First-principles data

HISS predicts that α-TeO2 [P41212] (on the r2SCAN structure) has a calculated minimum direct energy gap of 4.82 eV. Experimentally, it has a smallest direct gap of 3.79 eV (alpha-TeO2 (paratellurite), powder, diffuse reflectance spectroscopy).

r²SCANh gives double perovskite strontium yttrium tantalate a calculated minimum direct energy gap of 5.34 eV. Experiment gives Sr2YTaO6 (P21/c) a band gap of 4.7 eV (powder, diffuse reflectance).

G0W0@PBE gives β-strontium cyanamide [R-3m, No. 166] (on the r2SCAN structure) a calculated minimum direct energy gap of 6.25 eV.

HSE06+D3 predicts that antifluorite sodium oxide has a calculated minimum direct energy gap of 3.82 eV.

G0W0@PBE predicts that powellite (calcium molybdate) (on the r2SCAN structure) has a calculated minimum direct energy gap of 5.60 eV. As measured, CaMoO4 (I41/a) has a band gap of 3.87 eV (powder, optical band gap).

revPBE+D3 predicts that orthorhombic CsLu7Se11 [Cmce, No. 64] has a calculated minimum direct energy gap of 1.47 eV.

HSE06 predicts that tetragonal ordered In0.5Al0.5P [I-42d, No. 122] (on the r2SCAN structure) has a calculated minimum direct energy gap of 2.35 eV. Measurements on In0.5Al0.5P (zincblende random alloy, F-43m) find a smallest direct gap of 2.6 eV (film, low-temperature optical absorption).

revTPSS predicts that triclinic InP2Se6Tl [P-1, No. 2] has a calculated minimum direct energy gap of 1.71 eV.

PBE0 predicts that trigonal titanium dibromide (TiBr2) [P-3m1, No. 164] has a calculated minimum direct energy gap of 3.64 eV.

evGW0 predicts that hexagonal InGaO3 [P63/mmc] (on the r2SCAN structure) has a calculated minimum direct energy gap of 4.12 eV. Measurements on InGaO3 (β-Ga2O3 type, C2/m) find a band gap of 3.3 eV (approximate).

revTPSS gives orthorhombic perovskite sodium magnesium fluoride a calculated minimum direct energy gap of 7.10 eV.

HSE06 predicts that PrScO3 [Pnma] (on the r2SCAN structure) (remark: 4f levels left out) has a calculated minimum direct energy gap of 6.09 eV. Experiment gives PrScO3 (Pnma) a band gap of 4.74 eV.